- Co2NiCu3Sn2 (Pm), +0.5% uniaxial strain along [001]: DFT (PBEsol) N(E) within ~0.2 eV of E_F 0.758 states/eV per atom, electron spin polarization in an energy window around E_F -37.60 %, max. atomic spin moment m_s 1.023 μ_B, strain energy E_s 0.131 meV/atom, σ (uniaxial, tension positive) 0.708 GPa
- ordered Hf0.2Zr0.8Zn (P4/mmm), +0.8% axial strain in the [100] direction: PET-OMat-S (machine-learned potential) strain energy E_s 0.172 meV/atom, σ (uniaxial, tension positive) 0.370 GPa
- TiTaCu5Pt (Pmm2), -3.6% equibiaxial strain in (001): EAM (force field) cell volume per atom 13.0 A^3/atom
- Ba3Bi2O7 (I4/mmm), +1% biaxial strain in the (001) plane: r2SCAN meta-GGA cell volume per atom 18.0 A^3/atom
- Sr2CaMgCu4Sb4 (C2/m), +1% biaxial strain in the (001) plane: HSE06 hybrid DFT calculated electronic band gap 0.00 eV
- TiAuTl2 (P4/mmm): HSE06 hybrid DFT calculated electronic band gap 0.00 eV
- Co3Ni5B8 (Cm): WC calculated electronic band gap 0.00 eV
- Ti2Ni7 (Fmmm): HSE06 hybrid DFT (remark: doubtful: it includes the strain energy of another functional's geometry) heat of formation -0.20 eV/atom
- In5Au2SnSb (Imm2): OFR2 N(E) within ~0.2 eV of E_F 0.396 states/eV per atom
- AuAg2 (Immm): DFT (PBEsol) transverse acoustic velocity v_T in polycrystalline form 1.608 km/s, Θ_D (elastic) 211.5 K
- tetragonal YNbO4 (I41/a), at 4 GPa: HSE06 hybrid DFT cell volume per atom 12.0 A^3/atom [lab value: YNbO4 (C2/c) at ambient pressure: volume = 12.22 Å³/atom (diffraction)]
- Hf4NbC3N2 (R-3m): DFT (PBEsol) N(E) within ~0.2 eV of E_F 0.221 states/eV per atom
- Ta2Mo2S7Te (P3m1): HSE06+D3(BJ) N(E) within ~0.4 eV of E_F 0.279 states/eV per atom
- α-Y2Si2O7 (P-1), +1% uniaxial strain along [001]: HSE06 hybrid DFT calculated electronic band gap 6.55 eV
- In3IrO6 (R-3): LAK (remark: doubtful: it includes the strain energy of another functional's geometry) heat of formation -1.70 eV/atom
- MgNiSn2O6 (R3), AFM, alternating (10-10) planes: r2SCAN meta-GGA magnetic moment 0.00 μB/atom
- U2CoC2 (I4/mmm): MACE-MPA-0 (machine-learned potential) cell volume per atom 13.7 A^3/atom
- LaSn (Pm-3m): r2SCAN meta-GGA density 6.822 g cm⁻³, average nearest-neighbour interatomic distance 3.441 angstrom, a 3.973 angstrom, average distance from the Sn site to its 8 nearest neighbors 3.441 angstrom
- NbTe2 (P-6m2), -3% uniaxial strain along [1-100]: rVV10 N(E) within ~0.4 eV of E_F 0.819 states/eV per atom, strain energy E_s 6.068 meV/atom, σ (uniaxial, tension positive) -2.465 GPa
- Ga5AlN6 (Pmm2): DFT-LDA (remark: doubtful: it includes the strain energy of another functional's geometry) heat of formation -0.87 eV/atom
- layered perovskite distrontium titanate, +1% equibiaxial strain in (001): vdW-DF-cx calculated lowest direct band-gap energy E_dir 2.135 eV
- Be4MgTe5 (I-4m2): DFT (PBEsol) transverse acoustic velocity v_T in polycrystalline form 2.460 km/s, Θ_D (elastic) 282.2 K
- Zn4SnS5 (R-3m): r2SCAN meta-GGA heat of formation -0.59 eV/atom
- SiNH6F (R3m), pressurized to 0.5 GPa: HSE06+D3 cell volume per atom 9.9 A^3/atom
- CoPd3GeSi3 (Pm): PET-OMat-S (machine-learned potential) heat of formation -0.48 eV/atom
- Si2Ge3C (P3m1): DFT (PBEsol) bulk modulus B_0 89 GPa
- PbCd4S3Se2 (I4mm): LAK N(E) within ~0.2 eV of E_F 0.056 states/eV per atom
- ScZr2Au3Al3 (Amm2), -1% biaxial strain in the (001) plane: DFT (PBEsol) N(E) within ~0.2 eV of E_F 0.393 states/eV per atom, strain energy E_s 2.512 meV/atom, average in-plane normal stress (+ tensile, − compressive) -2.257 GPa
- TaNbAu8Ag2 (P4/mmm): PET-OMat-S (machine-learned potential) cell volume per atom 17.8 A^3/atom
- Mo7Ru (Im-3m), cell parameters taken from V7Ru: HSE06 hybrid DFT N(E) within ~0.2 eV of E_F 0.708 states/eV per atom, arithmetic mean of the Voigt and Reuss shear moduli 202.2 GPa, Hill Young's modulus E_H 538.7 GPa, elastic stiffness c11 797.8 GPa, elastic stiffness c12 404.4 GPa, elastic stiffness c44 205.9 GPa
- Zr3Pt4Sb2As2 (I-42m): DFT (PBEsol) m_h* (harmonic average over directions) 0.467 m0
- Sn3SSe5 (Cm): r²SCAN+rVV10 (remark: doubtful) m_h* (harmonic average over directions) 0.463 m0